Simulation summary

## antifluorite Li2O, external pressure of 6 GPa
r2SCAN results
lattice constant a: 4.488 Å
density: 2.196 g/cm³
mean distance to the nearest neighbour: 1.943 Å
shortest distance from Li to its first shell of neighbours: 1.943 Å
longest distance from Li to its first shell of neighbours: 1.943 Å
change in volume: -5.467 %
experiment: Li2O (CaF2 type, Fm-3m) at ambient pressure: density = 2.013 g/cm³; Li2O (fluorite, Fm-3m) at ambient pressure: a = 4.62 Å (X-ray diffraction)

## Ni, in the ferromagnetic phase
RPBE results
volume: 11.2 Å³ per atom
experiment: Ni (Fm-3m): volume = 10.94 Å³/atom (293 K, diffraction)

## AgCu5Sn2 [Pm]
MACE-MPA-0 (machine-learned potential) results
volume: 15.3 Å³ per atom

## ordered Si0.5Ge0.5 [Cm], +1.5% uniaxial strain parallel to [100]
HSE06@PBE results
remark: doubtful: the step to a band edge, which was taken from another method's bands, may not hold here
computed band gap: 0.80 eV
experiment: Si0.5Ge0.5 (alloy, amorphous): optical gap = 1.45 eV (film, hydrogenated a-Si,Ge:H, about 50 at.% Ge, glow discharge, Tauc plot)

## Heusler MnNi2Ge [Fm-3m]
PBE results
formation energy: -0.23 eV per atom

## Nb6CP5 [P2/m]
PET-OMat-S (machine-learned potential) results
formation energy: -0.61 eV per atom

## hexagonal CdTe
PBE results
volume: 36.5 Å³ per atom
experiment: CdTe (F-43m): volume = 34.01 Å³/atom (diffraction)

## NaCl
PBE0 results
computed band gap: 7.27 eV
experiment: band gap = 8.75 eV